Within vdW-DF2, Sm4GaSbS9 (Aea2) is found to have a volume of 25.1 A^3/atom. In experiments on it, the volume is 22.52 Å³/atom (293 K, diffraction).
Within BEEF-vdW, C15 ZrFe2 (Fd-3m) is found to have a volume of 14.8 A^3/atom. In the lab, it shows a volume of 14.83 Å³/atom (diffraction).
alpha-zirconium was studied in r2SCANh, where its volume equals 23.6 A^3/atom. When Zr (P63/mmc) is measured, the volume is 23.28 Å³/atom (diffraction).
fcc silver was studied in MS2, where its volume equals 16.7 A^3/atom. Experiment gives it a volume of 17.06 Å³/atom (diffraction).
Within vdW-DF3-opt2, L12 YPt3 (Pm-3m) is found to have a volume of 17.1 A^3/atom. Experimentally, it has a volume of 16.93 Å³/atom (diffraction).
Zn2GeO4 (R-3) was studied in B3LYP, where its volume equals 13.7 A^3/atom. Measurements on it find a volume of 13.41 Å³/atom (diffraction).
Within LAK, blythite (Mn₅Si₃O₁₂) is found to have a volume of 10.5 A^3/atom. In experiments on it, the volume is 10.40 Å³/atom (diffraction).
C16 NiZr₂ was studied in revTPSS, where its volume equals 17.9 A^3/atom. Experiment gives it a volume of 18.47 Å³/atom (diffraction).
zinc-blende InAs (F-43m) was studied in MS2, where its volume equals 28.3 A^3/atom. Experimentally, InAs (F-43m) has a volume of 27.79 Å³/atom (diffraction).
Within PBE0, Rb2TeI6 (Fm-3m) is found to have a volume of 45.8 A^3/atom.
huntite-type gadolinium iron borate was studied in HSE06+D3, where its volume equals 9.9 A^3/atom. Measurements on it find a volume of 9.87 Å³/atom (297 K, diffraction).
Within r2SCAN meta-GGA, Hg₃Tl₂Te₄ (No. 15) is found to have a volume of 34.0 A^3/atom. In experiments on it, the volume is 31.42 Å³/atom (293 K, diffraction).
RhSn2 (I4/mcm) was studied in vdW-DF-cx, where its volume equals 19.5 A^3/atom. In the lab, it shows a volume of 19.37 Å³/atom (diffraction).
Within HSE06+D3, Fe2P (P-62m) is found to have a volume of 12.0 A^3/atom. Experiment gives it a volume of 11.46 Å³/atom (295 K, diffraction).
Re₂P (No. 62) was studied in HSE06 hybrid DFT, where its volume equals 13.4 A^3/atom. Measurements on Re2P (Pnma) find a volume of 13.62 Å³/atom (diffraction).
Co2FeGa (Fm-3m) was studied in optB88-vdW, where its volume equals 11.6 A^3/atom. Measurements on it find a volume of 11.80 Å³/atom (diffraction).